First-principles data

| Compound | Symmetry | System | lab value | Theory | Remark | Result |
|---|---|---|---|---|---|---|
| tetragonal TiCrCN | P4/mmm | - | - | PBE | not the ground state | unscreened plasma energy in the basal plane 3.827 eV; bare c-axis plasma frequency ωp,c 5.688 eV; directionally averaged resistivity–mean free path product 9.954 10⁻¹⁶ Ω m²; in-plane ρλ product 16.04 10⁻¹⁶ Ω m²; c-axis resistivity scaling figure of merit (ρ0λ) 5.660 10⁻¹⁶ Ω m²; Poisson's ratio (Hill) 0.212 |
| tetragonal Mo2Co | I4/mcm | - | - | PBEsol | doubtful | unscreened plasma energy in the basal plane 3.992 eV |
| B2 FeCo | Pm-3m | - | - | PBEsol | - | unscreened plasma energy in the basal plane 6.386 eV; bare c-axis plasma frequency ωp,c 6.388 eV; in-plane ρλ product 7.118 10⁻¹⁶ Ω m²; c-axis resistivity scaling figure of merit (ρ0λ) 7.138 10⁻¹⁶ Ω m² |
| hexagonal TaP | P-6m2 | - | - | PBEsol | doubtful | unscreened plasma energy in the basal plane 1.925 eV |
| tetragonal VZrC2 | P4/mmm | at the lattice parameters of HfZrC2 | - | PBE | - | unscreened plasma energy in the basal plane 3.619 eV; bare c-axis plasma frequency ωp,c 4.715 eV; directionally averaged resistivity–mean free path product 11.54 10⁻¹⁶ Ω m²; in-plane ρλ product 13.94 10⁻¹⁶ Ω m²; c-axis resistivity scaling figure of merit (ρ0λ) 8.586 10⁻¹⁶ Ω m²; Poisson's ratio (Hill) 0.154 |
| tetragonal CoAg | P4/nmm | - | - | PBE | - | unscreened plasma energy in the basal plane 6.529 eV; bare c-axis plasma frequency ωp,c 5.319 eV; directionally averaged resistivity–mean free path product 8.465 10⁻¹⁶ Ω m²; in-plane ρλ product 7.010 10⁻¹⁶ Ω m²; c-axis resistivity scaling figure of merit (ρ0λ) 14.47 10⁻¹⁶ Ω m²; Poisson's ratio (Hill) 0.336 |
| IrCo2Al | P4/mmm | - | - | PBE | - | unscreened plasma energy in the basal plane 5.152 eV; bare c-axis plasma frequency ωp,c 3.932 eV; directionally averaged resistivity–mean free path product 8.600 10⁻¹⁶ Ω m²; in-plane ρλ product 7.217 10⁻¹⁶ Ω m²; c-axis resistivity scaling figure of merit (ρ0λ) 13.94 10⁻¹⁶ Ω m²; Poisson's ratio (Hill) 0.304 |
| WC-type NbN | - | at a pressure of 12 GPa | NbN (Fm-3m): plasma energy 7.17 eV (film, 295 K, Drude-Lorentz fit to published optical spectra) | PBEsol | doubtful | unscreened plasma energy in the basal plane 1.949 eV |
| tetragonal CoPtAgAl | P4mm | - | - | PBE | - | unscreened plasma energy in the basal plane 4.782 eV; bare c-axis plasma frequency ωp,c 4.543 eV; directionally averaged resistivity–mean free path product 10.23 10⁻¹⁶ Ω m²; in-plane ρλ product 8.803 10⁻¹⁶ Ω m²; c-axis resistivity scaling figure of merit (ρ0λ) 15.13 10⁻¹⁶ Ω m²; Poisson's ratio (Hill) 0.389 |
| trigonal CaAl2Ge2 | P-3m1 | at the lattice parameters of CaAl2Si2 | - | PBEsol | doubtful | unscreened plasma energy in the basal plane 2.295 eV; bare c-axis plasma frequency ωp,c 1.599 eV |
| tetragonal CoNiCu | I4mm | - | - | PBEsol | - | unscreened plasma energy in the basal plane 6.239 eV; bare c-axis plasma frequency ωp,c 5.842 eV; directionally averaged resistivity–mean free path product 6.768 10⁻¹⁶ Ω m²; in-plane ρλ product 6.260 10⁻¹⁶ Ω m²; c-axis resistivity scaling figure of merit (ρ0λ) 8.077 10⁻¹⁶ Ω m²; Poisson's ratio (Hill) 0.303 |
| trigonal PdNi | P-3m1 | - | - | PBEsol | - | unscreened plasma energy in the basal plane 6.014 eV; bare c-axis plasma frequency ωp,c 5.529 eV; directionally averaged resistivity–mean free path product 5.717 10⁻¹⁶ Ω m²; in-plane ρλ product 5.324 10⁻¹⁶ Ω m²; c-axis resistivity scaling figure of merit (ρ0λ) 6.707 10⁻¹⁶ Ω m²; Poisson's ratio (Hill) 0.368 |